First-principles data

| Formula | Space group | System | Functional | Remark | Result | experiment |
|---|---|---|---|---|---|---|
| Ge₅Se₆ | R3̄m, rhombohedral | - | vdW-DF2 | doubtful: it relaxed to a cell whose proportions differ from the given one's by over 8% | near-Fermi-level density of states (DOS, window half-width ≈ 0.4 eV) 0.402 states/eV per atom | - |
| LuSbO4 | P2/c | on the lattice of LuBiO4 | PBEsol | - | calculated smallest valence-to-conduction band gap at the same k-point 1.691 eV | - |
| BaZnPb₂ | I4/mmm, tetragonal | - | r²SCAN | - | near-Fermi-level density of states (DOS, window half-width ≈ 0.2 eV) 0.469 states/eV per atom | - |
| CoNi3 | I4/mmm | - | r²SCAN | - | formation energy from the elements 0.0 eV/atom | - |
| TiRu₆Si₅ | Cmmm, orthorhombic | uniaxially strained by -1% along [010] | PBEsol | - | near-Fermi-level density of states (DOS, window half-width ≈ 0.4 eV) 0.201 states/eV per atom; E(ε) − E(0) 1.190 meV per atom; σ_uniaxial (tensile > 0) -2.972 GPa | - |
| Pb₄CdSe₂Te₃ | I4mm, tetragonal | - | GFN1-xTB (tight binding) | without LO-TO splitting | highest-frequency Γ mode without LO–TO splitting 163 cm^-1 | - |
| Li₂RuBr₆ | R3̄, rhombohedral | - | r2SCAN+rVV10 | - | magnetic moment per atom 0.2 Bohr magnetons per atom | - |
| MnRh₂Ga₄ | P4/mmm, tetragonal | - | LDA | doubtful: it includes the strain energy of another functional's geometry | formation energy from the elements -0.4 eV/atom | - |
| C₆H₆O₄ | P2₁, monoclinic | under an applied pressure of 2 GPa | SevenNet-0+D3(BJ) (machine-learned potential) | - | cell volume per atom 8 A^3/atom | C6H6O4 (P21) at ambient pressure: volume 9.73 Å³/atom (173 K, diffraction) |
| Sr2CaLaNi8 | R3m | at 12 GPa | r²SCAN | - | near-Fermi-level density of states (DOS, window half-width ≈ 0.4 eV) 0.633 states/eV per atom | - |
| TaMo₄Se₁₀ | P1, triclinic | under an applied pressure of 1.5 GPa | HSE06+D3(BJ) | - | near-Fermi-level density of states (DOS, window half-width ≈ 0.4 eV) 0.245 states/eV per atom | - |
| BaSrO₄ | C2/m, monoclinic | under an applied pressure of 12 GPa | PBEsol | - | calculated smallest valence-to-conduction band gap at the same k-point 2.330 eV | - |
| C₂H₂Cl₄ | P2₁/c, monoclinic | under an applied pressure of 2 GPa | rVV10 | without LO-TO splitting | highest-frequency Γ mode without LO–TO splitting 3037 cm^-1 | - |
| copper(II) aluminate | Fd3̄m, cubic | - | TPSS | - | magnetic moment per atom 0.1 Bohr magnetons per atom | - |
| Pb₂Sb₂S₃Po₂ | P3̄m1, trigonal | - | optB88-vdW | - | cell volume per atom 30 A^3/atom | - |
| CsTlF₂ | Amm2, orthorhombic | - | HSE06 | - | volumetric mass density 5.797 g/cm³; ⟨d_NN⟩ 2.637 angstrom; unit cell dimension a 4.072 angstrom; unit-cell edge length b 3.977 angstrom; c lattice constant 13.28 angstrom; average Cs-site bond length (5 nearest neighbors) 2.923 angstrom | - |
| Ag₁₀Au₂AlIn₃ | Pmmm, orthorhombic | - | r²SCAN | doubtful | near-Fermi-level density of states (DOS, window half-width ≈ 0.4 eV) 0.334 states/eV per atom | - |
| Ga4Al2NSb5 | Pm | - | PBEsol | - | near-Fermi-level density of states (DOS, window half-width ≈ 0.4 eV) 0.191 states/eV per atom | - |
| LiYbCd | P6̄m2, hexagonal | ε = -4.5% along [112̄0], all other strain components zero | PBEsol | - | near-Fermi-level density of states (DOS, window half-width ≈ 0.2 eV) 0.703 states/eV per atom; E(ε) − E(0) 8.827 meV per atom; σ_uniaxial (tensile > 0) -2.450 GPa | - |
| La2Nb2O7 | C2/m | - | HSE06 | doubtful: a missing or small moment may come from starting with too little spin, or none | calculated smallest valence-to-conduction band gap at the same k-point 0.703 eV | - |
| YScAu2Cd2 | P4/mmm | - | r²SCAN | - | cell volume per atom 21 A^3/atom | - |
| CoPdNi₄ | C2/m, monoclinic | uniaxially strained by -1.5% along [100] | EAM (force field) | - | E(ε) − E(0) 0.816 meV per atom; σ_uniaxial (tensile > 0) -1.458 GPa | - |
| C12H28NiP2Se4 | P21/c | at 4.5 GPa | r2SCAN+rVV10 | doubtful | orientationally averaged effective hole mass (harmonic average) 7.380 m_0 | - |
| BaSrSn₄O₆ | Amm2, orthorhombic | - | SevenNet-l3i5 (machine-learned potential) | - | cell volume per atom 21 A^3/atom | - |